We ran r²SCAN+D3(BJ) on MgMnSi (P4/nmm, no. 129) (remark: not the ground state; without LO-TO splitting) and found that its highest-frequency Γ mode without LO–TO splitting is 369 cm⁻¹.
When NbOClBr₂ (C2, no. 5) (-1.6% [100] uniaxial strain) is calculated with rVV10, the volume per atom is 24.8 Å³/atom.
When La₂H₂Te₂SeS (Pm, no. 6) is calculated with HSE06 hybrid DFT, the polycrystalline shear wave velocity is 1.776 km/s and the Θ_D (elastic) is 195.5 K.
We ran DFT (PBEsol) on Zr2C (P-3m1) and found that its wavenumber of the lowest-lying optical phonon at the Brillouin zone centre (negative if imaginary) is 175.4 cm⁻¹.
When CaScCu₂Pb₂ (P3̄m1, no. 164) (+1% equibiaxial strain in (0001)) is calculated with r²SCAN+SOC (remark: doubtful), the strain-induced change in total energy is 1.514 meV/atom.
When CdN6 (C2) is calculated with r2SCAN meta-GGA, the wavenumber of the lowest-lying optical phonon at the Brillouin zone centre (negative if imaginary) is 52.52 cm⁻¹, the average high-frequency dielectric constant is 3.329 and the static refractive index n(0) averaged over directions is 1.825.
We ran r2SCAN meta-GGA on rock-salt SrO (Fm3̄m, no. 225) (+1.6% biaxial (001) strain at constant perpendicular cell length) and found that its wavenumber of the lowest-lying optical phonon at the Brillouin zone centre (negative if imaginary) is 181.9 cm⁻¹, its average high-frequency dielectric constant is 3.503, its static refractive index n(0) averaged over directions is 1.871 and its birefringence (n_e − n_o) is 0.002. In the lab, unstrained SrO (Fm-3m) shows an electronic permittivity of 3.31 (square of refractive index, labelled sodium D line) and a refractive index of 1.87 (at 589.3 nm, 293 K).
We ran r2SCAN meta-GGA on ScAlO₃ (Pmn2₁, no. 31) and found that its volume per atom is 16.3 Å³/atom. As measured, ScAlO3 (Pnma) has a volume of 9.30 Å³/atom (293 K, diffraction).
When WAs2 (P63/mmc) is calculated with r2SCAN meta-GGA, the wavenumber of the lowest-lying optical phonon at the Brillouin zone centre (negative if imaginary) is 51.96 cm⁻¹.
When ZrRuPtZn (Pmmm, no. 47) is calculated with DFT (PBEsol) (remark: without LO-TO splitting), the highest-frequency Γ mode without LO–TO splitting is 222 cm⁻¹.
When SnPb₅C₂ (I4̄, no. 82) is calculated with r²SCAN+SOC, the electronic DOS in a window of about ±0.4 eV centered on the Fermi energy is 0.214 states/eV per atom.
We ran DFT (PBEsol) on InAl₆Sb₃As₄ (C2/m, no. 12) and found that its volume per atom is 20.8 Å³/atom.
When Ca₃NbO₄ (P2/c, no. 13) is calculated with HISS, the volume per atom is 12.5 Å³/atom.
We ran DFT (PBEsol) on InSb₂O₄Br (P4/mmm, no. 123) and found that its c13 is 37.59 GPa, its c33 is 87.57 GPa, its c44 is 25.42 GPa, its ν (Hill average) is 0.285, its longitudinal sound speed in the polycrystalline material is 4.522 km/s and its polycrystalline shear wave velocity is 2.479 km/s.
When LiLa₂AgO₂Se₂ (P4̄m2, no. 115) is calculated with r²SCAN+D3(BJ)-ATM, the static dielectric constant κ is 17.4.
We ran DFT (PBEsol) on CaMgPO4F (C2/c) and found that its average high-frequency dielectric constant is 2.789 and its static refractive index n(0) averaged over directions is 1.670. In the lab, CaMgPO4F (C2/c) shows a refractive index of 1.594 (isokite, at 589 nm, monoclinic).